First-principles data

When VMoO₅ (vanadyl molybdate) (I4mm) is calculated with PBE (remark: doubtful), the ΔHf is -1.98 eV/atom. We ran SevenNet-0 (machine-learned potential) on Al2 Lu1 O6 Y1 (P4/mmm) and found that its ΔHf is -3.20 eV/atom. When Ga3AlSb3As (R3m) is calculated with MACE-MPA-0 (machine-learned potential), the ΔHf is -0.20 eV/atom. When Cu1 Li1 S8 Zr4 (F-43m) is calculated with r2SCAN (remark: doubtful: it includes the strain energy of another functional's geometry), the ΔHf is -1.69 eV/atom. We ran PBEsol on A15 Nb3Al (Pm-3n) and found that its ΔHf is -0.19 eV/atom. When Nb3Al (Pm-3n) is measured, the formation enthalpy is -77 kJ/mol (powder, 298 K, Knudsen effusion vapour pressure). We ran LDA on LaScO3 (P3m1) and found that its ΔHf is -3.63 eV/atom. When K2NiF4-type C2S is calculated with MACE-MPA-0 (machine-learned potential), the ΔHf is -3.03 eV/atom. When Ca2SiO4 (β, P21/c) is measured, the formation enthalpy is -551.5 kcal/mol (298 K). We ran PBE+U on K2 O7 Sr1 V2 (I4/mmm) and found that its ΔHf is -2.50 eV/atom. When Ba1 Cu1 H6 In1 (F-43m) is calculated with PET-OMat-S (machine-learned potential), the ΔHf is -0.05 eV/atom. We ran PBE on Co2 Fe2 Mn1 Ni7 (Amm2) (remark: doubtful: it includes the strain energy of another functional's geometry) and found that its ΔHf is -0.08 eV/atom. When C2 Hf1 Ta1 (P4/mmm) is calculated with PET-MAD-S 1.6 (machine-learned potential), the ΔHf is -0.93 eV/atom. When Pd1 Pt1 Si2 (P2₁/m) is calculated with TPSS (remark: doubtful: it includes the strain energy of another functional's geometry), the ΔHf is -0.59 eV/atom. When ZrTiO₄ (zirconium titanate) (P2₁/m) is calculated with SevenNet-l3i5 (machine-learned potential), the ΔHf is -3.13 eV/atom. When ZrTiO4 (Pbcn) is measured, the formation enthalpy is -2024.1 kJ/mol (298 K). When Fe2 Mn1 (I4/mmm) is calculated with PBEsol (remark: doubtful), the ΔHf is 0.01 eV/atom. We ran rVV10 on Hg1 Se4 Sn2 Zn1 (P4/nmm) and found that its ΔHf is -0.14 eV/atom. When 2H-tungsten diselenide (P6₃/mmc) is calculated with LDA, the ΔHf is -0.61 eV/atom. As measured, it has a formation enthalpy of -185.5 kJ/mol (powder, 298.15 K, fluorine combustion calorimetry). We ran MACE-MPA-0 (machine-learned potential) on Ta2NbPN2 (Pm) and found that its ΔHf is -0.76 eV/atom. When Hf2 Mo1 Si8 W1 (Cmm2) is calculated with r2SCAN, the ΔHf is -0.30 eV/atom. When H2 O6 Te1 Zr1 (R-3) is calculated with MACE-MPA-0 (machine-learned potential), the ΔHf is -1.60 eV/atom. We ran r2SCAN on Cs1 I4 Sb1 (Cmmm) and found that its ΔHf is -0.93 eV/atom. We ran SCAN on Ca1 Hf1 O6 Pb1 Ti1 (P-42c) (remark: doubtful: it includes the strain energy of another functional's geometry) and found that its ΔHf is -3.13 eV/atom. We ran PBE on Cd1 Co2 Hg3 (Cmmm) and found that its ΔHf is 0.26 eV/atom. When Ge5 S1 Se4 (Immm) is calculated with r2SCAN, the ΔHf is -0.14 eV/atom. When 2H-silver indium oxide (P6₃/mmc) is calculated with PBEsol, the ΔHf is -1.11 eV/atom. We ran PBE on Ge1 Mo2 Si3 (Amm2) and found that its ΔHf is -0.40 eV/atom. When As1 B4 Sb3 (Amm2) is calculated with PBEsol, the ΔHf is 0.31 eV/atom. We ran PBEsol on Fe1 La2 Na1 O6 (R-3) and found that its ΔHf is -2.50 eV/atom. When As1 N1 P1 Sb1 (P3m1) is calculated with PBE+D3(BJ), the ΔHf is 0.63 eV/atom. We ran PBEsol on CO₂ (carbon dioxide) (P6₂22) and found that its ΔHf is -0.75 eV/atom. We ran MACE-MPA-0 (machine-learned potential) on Cu2 Ge1 O6 Sn1 (R3) and found that its ΔHf is -1.23 eV/atom. We ran RPBE+D3 on Li2 N1 P1 Pb1 (P4/mmm) (remark: doubtful: it includes the strain energy of another functional's geometry) and found that its ΔHf is 0.01 eV/atom. We ran r²SCAN+D3(BJ) on HfSn2S5Se (P3m1) and found that its ΔHf is -0.99 eV/atom.